Calculated properties

According to PBE, FeCoB2 [I-4m2] (-2.25% biaxial strain in the (001) plane) has a volume of 7.7 Å³ per atom.
At the PBEsol level, LaYPt4Sn4 [P4mm] shows a volume of 21.9 Å³ per atom.
At the PET-OMat-S (machine-learned potential) level, Sc3InAlN5 [R3m, #160] ((0001) plane strained biaxially by +2.4%) shows a volume of 11.6 Å³ per atom.
At the r2SCAN+rVV10 level, L12 ScPd3 [Pm-3m] shows a volume of 15.6 Å³ per atom. In the lab, it shows a volume of 15.63 Å³/atom (diffraction).